DFT results

TlGaSeTe (space group Cm) by PBEsol+D3(BJ) (remark: doubtful: it includes the strain energy of another functional's geometry) -> energy of formation -0.19 eV/atom
Hf3NbO8 (space group Cmmm) by MACE-MPA-0 (machine-learned potential) (remark: without LO-TO splitting) -> top optical phonon 656 cm-1
HgZnSeTe (space group P2) by MACE-MPA-0 (machine-learned potential) -> lowest optical phonon at the zone centre (negative if imaginary) 18.61 cm⁻¹
AlVSr₂O₅ (space group Ima2, No. 46) by r2SCAN -> largest spin moment on one atom 1.770 μB
Al₂CaSrO₆ (space group P4/mmm, No. 123), with the lattice vectors of SrCaFe₂O₆ by PBE -> mean distance to the nearest neighbour 2.061 Å, mean distance from the Al site to its 6 nearest neighbours 1.905 Å
WPb₂O₅ (space group C2/m, No. 12) by LAK -> hole mass (harmonic mean over directions) 2.034 m_e
AuSn2Bi2 (space group C222) by r2SCAN -> volume 28.0 Å³/atom
rhombohedral GeTe by LDA -> volume 25.8 Å³/atom; vs experiment: GeTe (Fm-3m): volume = 26.81 Å³/atom (diffraction)
Sc4PO4Cl (space group C2/m) by SevenNet-l3i5 (machine-learned potential) -> energy of formation -2.86 eV/atom
Al₃Ga₂InN₆ (space group Cm, No. 8), -1.2% (010) biaxial strain by PBE -> longest distance from Ga to its first shell of neighbours 2.027 Å, strain normal to the (010) plane 0.798 %
HgZnMgTe₃ (space group Imm2, No. 44), -1% (001) biaxial strain by r2SCAN -> lattice constant a 4.460 Å, lattice constant b 4.476 Å, lattice constant c 19.41 Å, density 5.770 g/cm³, mean distance to the nearest neighbour 2.729 Å, shortest distance from Hg to its first shell of neighbours 2.822 Å
Ti2TaWCo8 (space group P3m1) by PET-OMat-S (machine-learned potential) -> volume 12.2 Å³/atom
Ti2Ta3Nb3C4 (space group P3m1), -0.5% uniaxial strain along [0001] by PET-OMat-S (machine-learned potential) -> energy relative to the unstrained cell 0.353 meV/atom, uniaxial stress, positive in tension -1.672 GPa
Cd2PCl (space group R3m), +2.4% biaxial strain in the (0001) plane by PET-OMat-S (machine-learned potential) -> volume 30.3 Å³/atom
CsCl-type CuTi, initially CsCl-type by PBEsol -> energy of formation -0.04 eV/atom; vs experiment: CuTi (P4/nmm): formation enthalpy = -0.115 eV/atom (powder, calorimetry)
Sb₂SeTe₂ (space group C2/m, No. 12) by PBE+D3(BJ) -> lattice constant a 15.01 Å, lattice constant b 4.141 Å, lattice constant c 9.355 Å, density 6.616 g/cm³, mean distance to the nearest neighbour 2.811 Å, β of the conventional cell 93.94 °